| Formula | Space group | Case | Method | Remark | Result | observed |
|---|---|---|---|---|---|---|
| Ni5Ge3 | P63/mcm | - | r2SCAN meta-GGA | - | shear modulus μ 38 GPa; Young's modulus 106 GPa | - |
| PbAs2Te4 | C2/c | (11-1) facet | r2SCAN+rVV10 | - | E_vac − E_VBM 5.0 eV | - |
| Ra3Bi4O12 | Im-3m | - | r2SCAN meta-GGA | - | bulk modulus B0 118 GPa | - |
| Cd2ZnSe2S | Cmc21 | - | HSEsol | without LO-TO splitting | ω_max(Γ) 309 cm-1 | - |
| Zr2ReCN | P4/nmm | spin-orbit: if heavy | the Boltzmann equation for a metal (on r2SCAN's electron-phonon coupling, with PBEsol's spin-orbit correction) | - | resistivity due to phonon scattering at 300 K, calculated with the r2SCAN functional and any correction for spin-orbit interaction 18.08 μΩ-cm; ρph(300 K) along the best-conducting direction (r2SCAN, SOC-corrected where applicable) 12.66 μΩ-cm; r2SCAN electrical resistivity anisotropy ratio (max/min, including any SOC correction) 9.94; electron λ_mfp (300 K, r2SCAN, any SOC correction applied) 10.1 nm; Drude momentum relaxation time of electrons at 300 K in r2SCAN, with any spin-orbit coupling correction included 13.8 fs; r2SCAN resistivity of a square wire of width 8 nm at 300 K, including any spin-orbit correction 29.3 μΩ-cm | - |
| Cd2GeTe4 | I-4 | temperature: 600, bands: hse06, carriers: electrons, doping: 19 | strained cells' levels (r2SCAN, without spin-orbit coupling) | - | electron deformation potential 2.9 eV | - |
| W4B3 | Imm2 | - | DFT (PBEsol) | - | bulk modulus B0 346 GPa | - |
| LuInN2 | P3m1 | - | HSE06 hybrid DFT | - | computed lowest direct bandgap 1.75 eV | - |
| GaAl3O6 | R-3 | - | r2SCANh, of the electrons alone, at long wavelengths | - | refractive index anisotropy (Δn) 0.014; RI 1.787 | - |
| InAl4N5 | Cmc21 | - | HSE06 hybrid DFT | - | computed lowest direct bandgap 3.37 eV; computed electronic band gap Eg with SOC included 3.37 eV; volumetric mass density 4.31 g/cm3; E_compound − E_competing phases 64 meV atom⁻¹ | Al0.8In0.2N (alloy, P63mc): band gap = 4.44 eV (film, in the basal plane, 300 K, spectroscopic ellipsometry) |
| RbTlCdSe3 | Cc | - | r2SCAN+rVV10 | - | volumetric mass density 5.52 g/cm3; E_compound − E_competing phases 1 meV atom⁻¹; energy of cohesion 2.89 eV/atom | - |
| Rb2Ba2ZrSb2Te2 | C2/c | - | r2SCAN meta-GGA | - | average volume per atom 47 A^3/atom | - |